Computed values

formula & symmetry & method & volume [Å³/atom] & measured \\
\hline
monoclinic Al5 Cu4 Fe1 & C2/m, monoclinic & PET-OMat-S (machine-learned potential) & 13.8 & - \\
cubic SrNbO$_{3}$ & - & MACE-MPA-0 (machine-learned potential) & 13.6 & SrNbO3 (Pnma): volume 13.07 Å³/atom (diffraction) \\
monoclinic ordered GeS$_{0.25}$Se$_{0.75}$ & Pm, monoclinic & r2SCAN+rVV10 & 23.0 & - \\
FeNi4 & Immm & PET-OMat-S (machine-learned potential) & 10.9 & - \\
tetragonal Cu1 O2 Sn1 & P4mm, tetragonal & DFT-LDA & 14.5 & - \\
Ti4Nb2C3N3 & Pm & LAK & 10.6 & - \\
monoclinic O6 Pb2 S1 Se1 & Pm, monoclinic & optB88-vdW & 15.8 & - \\
tetragonal ordered Sn$_{0.5}$Ge$_{0.5}$Te & P4/mmm, tetragonal & r2SCAN meta-GGA & 29.6 & - \\
tetragonal Fe4 Mn3 Pt1 & P4/mmm, tetragonal & PET-OMat-S (machine-learned potential) & 11.9 & - \\
monoclinic Ga1 In3 N6 Sc2 & C2/m, monoclinic & DFT (PBEsol) & 11.6 & - \\
Cs2PtC2 & P-3m1 & PET-MAD-S 1.6 (machine-learned potential) & 29.0 & volume 28.71 Å³/atom (diffraction) \\
cubic Al4 Cd1 O8 Zn1 & F-43m, cubic & DFT-LDA & 9.8 & - \\
hexagonal Be3 La2 P4 & P-6m2, hexagonal & DFT (PBE) & 22.3 & - \\
InGa5N6 & P31m & DFT (PBEsol) & 12.0 & - \\
As1 In1 & - & PBE+D4 & 28.5 & volume 27.79 Å³/atom (diffraction) \\
cubic Ca4 O3 Se1 & Pm-3m, cubic & MACE-MPA-0 (machine-learned potential) & 17.9 & - \\
tetragonal As1 Ta1 & I4$_{1}$md, tetragonal & r2SCAN meta-GGA & 17.4 & - \\
NaLiCoAlO4 & Cm & PET-OMat-S+D3(BJ) (machine-learned potential) & 8.7 & - \\
hexagonal ordered Sn$_{0.5}$Si$_{0.5}$C & P-6m2, hexagonal & rVV10 & 18.0 & - \\
Ni2In-type Zr$_{2}$Al & - & EAM (force field) & 21.9 & - \\
orthorhombic O4 Ta1 W1 & Cmmm, orthorhombic & DFT (PBEsol) & 11.3 & - \\
tetragonal ordered Sn$_{0.5}$Ge$_{1.5}$Pb & I-4m2, tetragonal & PET-OMat-S (machine-learned potential) & 32.3 & - \\
trigonal ordered In$_{0.25}$Al$_{0.75}$N & P3m1, trigonal & PET-MAD-S 1.6 (machine-learned potential) & 11.6 & - \\
tetragonal As2 Ba1 Cu1 Ni1 & I-4m2, tetragonal & DFT (PBE) & 20.8 & - \\
trigonal Al2 F9 Ga1 & P-3m1, trigonal & AM05 & 12.3 & - \\
CoAu & P4/mmm & MACE-MPA-0 (machine-learned potential) & 14.6 & - \\
hexagonal La1 Rh1 Sn1 & P-62m, hexagonal & MACE-MPA-0 (machine-learned potential) & 23.3 & - \\
zinc-blende HgSe & F-43m, cubic & PET-OMAD-S (machine-learned potential) & 28.8 & volume 28.07 Å³/atom (diffraction) \\
orthorhombic Cd3 Se2 Te2 Zn1 & Cmm2, orthorhombic & DFT-LDA & 28.4 & - \\
orthorhombic ordered GaAs$_{0.8}$Sb$_{0.2}$ & Imm2, orthorhombic & PET-OMat-S (machine-learned potential) & 25.0 & - \\
CuAu-ordered In$_{0.5}$Ga$_{0.5}$Sb & - & DFT (PBE) & 33.2 & - \\
rock-salt PbSe & Fm-3m, cubic & optB88-vdW & 31.0 & volume 28.45 Å³/atom (120 K, diffraction) \\